DFT results

Cu3AsTe4 in Pm, monoclinic | HSE | theoretical band gap Eg 0.00 eV
In6AsS4 in Cmcm, orthorhombic | GGA-PBEsol | E_form -0.32 eV atom⁻¹
Au2ZnIn3 in Pn-3m, cubic, at the lattice parameters of Au2Al3Zn | HSE (remark: doubtful) | mean density of states in a window of roughly ±0.4 eV centred on EF 0.296 states/eV per atom
Cu2CrGeSe4 in I-42m, tetragonal, at the lattice parameters of Cu2CrSiSe4 | r²SCAN | mean density of states in a window of roughly ±0.2 eV centred on EF 0.233 states/eV per atom | spin polarisation of the electronic states near the Fermi level 100 % | maximum local spin moment 3.784 Bohr magnetons
Ca6W2N6O in R-3, rhombohedral | GGA-PBEsol | electron effective mass m* 1.56 m_e
chalcopyrite CdSnAs2 | GGA-PBEsol | theoretical band gap Eg 0.00 eV [experiment: band gap 0.26 eV (chalcopyrite, 0 K)]
InGeP in P3m1, trigonal | B1WC | theoretical band gap Eg 0.79 eV
Ba2BiTaO6 in R-3, -2.4% uniaxial strain along [11-20], other dimensions held | GGA-PBEsol (remark: doubtful: the cells may differ in a second way, such as a distortion that only some of them made, so their differences needn't come from the stated change) | electron effective mass m* 0.47 m_e
C18H14O2Se2 in P-1 | r²SCAN+D3(BJ) (remark: doubtful) | electron effective mass m* 1.18 m_e
Ti2Nb2CrN5 in R-3m, rhombohedral, R-3m chemical order, 14% hetero-pairs | PBEsol+DMFT | largest persistent d-electron local moment in the paramagnet 1.897 Bohr magnetons | max. d-shell μ_inst 2.449 Bohr magnetons
Sr2TaNO3 in Immm, orthorhombic, -1.5% isotropic strain within the (001) plane | HSE | average volume per atom 14.4 Å³/atom
C4H8N2S2 in C2/c, monoclinic | rVV10 | theoretical band gap Eg 3.28 eV
Co2PtCu4 in P1, triclinic | GGA-PBEsol | average volume per atom 11.7 Å³/atom
SiTe2 in Pa-3, -0.8% uniaxial strain along [111] | HSE | mean density of states in a window of roughly ±0.4 eV centred on EF 0.467 states/eV per atom
Co2GaGe in Fm-3m, cubic, uniaxial strain ∥ [111]: +0.75% | GGA-PBEsol | magnetization M 0.29 μB per atom
NbSn2S6 in C2/m, monoclinic | SOGGA | theoretical band gap Eg 0.00 eV
La2ZnPtO6 in C2/m | HSE12s | theoretical smallest direct gap 3.782 eV
MnIrCoGe in F-43m, cubic | HSE | mean density of states in a window of roughly ±0.2 eV centred on EF 0.238 states/eV per atom | spin polarisation of the electronic states near the Fermi level 43.08 % | maximum local spin moment 3.867 Bohr magnetons
Hf3RuC2N2 in R-3m, rhombohedral | MS-B86bl (remark: doubtful: the k-mesh, or the interpolation on it, may be too coarse) | mean density of states in a window of roughly ±0.2 eV centred on EF 0.305 states/eV per atom
CoNi8 in I4/mmm | SevenNet-0 (machine-learned potential) | second-order elastic constant C44 113.7 GPa | Poisson's ratio (Hill) 0.339 | longitudinal sound speed in the polycrystalline material 6.066 km/s | speed of sound (shear waves, polycrystal) 2.997 km/s | θD from the mean sound velocity 452.7 K
NiPd2Sn4 in Cm, monoclinic | DFT-LDA | theoretical band gap Eg 0.00 eV
Ba2RuHgN in P4/mmm, tetragonal | r²SCAN+SOC | E_form -0.52 eV atom⁻¹
VSi2 in I4/mmm, on the lattice of VGe2 | GGA-PBEsol | incompressibility 96 GPa [experiment: unstrained VSi2 (P6222): bulk modulus 167.2 GPa (single crystal, Hill average of measured single-crystal elastic constants)]
Rb2AsSiH in P2_1/m, monoclinic | r²SCAN | electron effective mass m* 0.25 m_e
EuMgAl3 in I-4m2, tetragonal | WC | magnetization M 1.39 μB per atom
Hg2Zn3S2Te3 in R3m, rhombohedral | MACE-MPA-0 (machine-learned potential) | incompressibility 43 GPa
InGa4AlN6 in P3, trigonal | DFT-LDA | electron effective mass m* 0.18 m_e
NbMo5W3 in Imm2 | r²SCAN | theoretical band gap Eg 0.00 eV
MoCo4Pt in F-43m, cubic, +2% isotropic strain within the (001) plane | r²SCAN (remark: doubtful) | magnetization M 1.06 μB per atom
MnPd2Ga in Fm-3m, cubic | PBEsol+DMFT | largest persistent d-electron local moment in the paramagnet 3.939 Bohr magnetons | max. d-shell μ_inst 4.028 Bohr magnetons
AgCd2InS4 in I-42m, tetragonal | GGA-PBEsol (remark: without LO-TO splitting) | top zone-centre optical mode 305 1/cm
SnSiO4 in P312, trigonal, P312 chemical order, 88% hetero-pairs | rigid-ion Morse (force field) (remark: doubtful) | average volume per atom 22.5 Å³/atom